We ran r2SCAN+rVV10 on SnMoTe₄ [Cm] (remark: without LO-TO splitting) and found that its highest Γ-point phonon frequency is 222 cm⁻¹. We ran r²SCAN on CoCuGa2 [I-4m2] (remark: without LO-TO splitting) and found that its highest Γ-point phonon frequency is 238 cm⁻¹. We ran Stillinger-Weber (force field) on Cd₄Se₃Te [Cm] (remark: without LO-TO splitting) and found that its highest Γ-point phonon frequency is 250 cm⁻¹. We ran PBEsol on Eu₂Pd₃ [Immm] (remark: without LO-TO splitting) and found that its highest Γ-point phonon frequency is 202 cm⁻¹. When YPd₂Al [P6₃/mmc] (+2.25% shear deformation between [11-20] and [1-100]) is calculated with r²SCAN (remark: without LO-TO splitting), the highest Γ-point phonon frequency is 295 cm⁻¹. When beta-gallium monoselenide [P6₃/mmc] (uniaxial strain ∥ [1-100]: +1.5%, transverse dimensions constant) is calculated with r2SCAN+D3(BJ) (remark: without LO-TO splitting), the highest Γ-point phonon frequency is 307 cm⁻¹. Measurements on unstrained GaSe (hexagonal layered (beta), P63/mmc) find a highest zone-centre phonon of 306.4 cm⁻¹ (single crystal, Raman scattering). When NaCd2AlSe4 [I-4] (at 2 GPa) is calculated with r²SCAN (remark: without LO-TO splitting), the highest Γ-point phonon frequency is 368 cm⁻¹. We ran r²SCAN on Rb₃AuBr₂ [Immm] (remark: without LO-TO splitting) and found that its highest Γ-point phonon frequency is 90 cm⁻¹. When Sn₂Pb₃S₂Te₃ [Cm] is calculated with PET-MAD-S 1.6 (machine-learned potential) (remark: without LO-TO splitting), the highest Γ-point phonon frequency is 220 cm⁻¹. When CZSiS [Pc] (+1.5% (001) biaxial strain) is calculated with PBEsol (remark: without LO-TO splitting), the highest Γ-point phonon frequency is 490 cm⁻¹. We ran r²SCAN on cinnabar-type cadmium(II) telluride (-0.5% uniaxial strain parallel to [1-100]) (remark: without LO-TO splitting) and found that its highest Γ-point phonon frequency is 161 cm⁻¹. Measurements on unstrained CdTe (F-43m) find a highest zone-centre phonon of 141 cm⁻¹ (Raman scattering). When Pd₂GeSi [P4mm] is calculated with PBEsol (remark: without LO-TO splitting), the highest Γ-point phonon frequency is 310 cm⁻¹. When BaSrSc2Se6 [Cm] (on the lattice of BaSrSc2Te6) is calculated with PBEsol (remark: without LO-TO splitting), the highest Γ-point phonon frequency is 243 cm⁻¹. We ran HSE06 on K₂MnCl₄Br₂ [I4/mmm] (+1.2% (001) biaxial strain) (remark: without LO-TO splitting) and found that its highest Γ-point phonon frequency is 356 cm⁻¹. We ran r²SCAN on Na₂TaSBr₅ [I4mm] (remark: without LO-TO splitting) and found that its highest Γ-point phonon frequency is 480 cm⁻¹. When YGaAl₂N₄ [Pmm2] is calculated with PBEsol (remark: without LO-TO splitting), the highest Γ-point phonon frequency is 699 cm⁻¹. When PS2 [C2/m] is calculated with r2SCAN+D3(BJ) (remark: without LO-TO splitting), the highest Γ-point phonon frequency is 519 cm⁻¹. We ran LDA on Sn₂Sb₂Te₅ [P-3m1] (remark: without LO-TO splitting) and found that its highest Γ-point phonon frequency is 161 cm⁻¹. We ran HSE06 on B20 PtAl [P213] (+1.6% biaxial strain in the (111) plane, other dimensions held) (remark: without LO-TO splitting) and found that its highest Γ-point phonon frequency is 330 cm⁻¹. We ran r²SCAN on Ca2Zn2GeSn [P-6m2] (on the lattice of Sr2Zn2GeSn) (remark: without LO-TO splitting) and found that its highest Γ-point phonon frequency is 211 cm⁻¹. We ran PBEsol+U on Mg₂CdZnO₄ [P-42m] (remark: without LO-TO splitting) and found that its highest Γ-point phonon frequency is 519 cm⁻¹. When SrCr2C2 [I4/mmm] (-1% biaxial strain in the (001) plane) is calculated with HSE06 (remark: doubtful; without LO-TO splitting), the highest Γ-point phonon frequency is 586 cm⁻¹. We ran PET-OMat-S (machine-learned potential) on Y₂In₃Ga₃As₈ [P3m1] (remark: without LO-TO splitting) and found that its highest Γ-point phonon frequency is 248 cm⁻¹. We ran r²SCAN on Cu3AlS4 [I-42m] (+2.25% uniaxial strain along [001], other dimensions held) (remark: without LO-TO splitting) and found that its highest Γ-point phonon frequency is 417 cm⁻¹.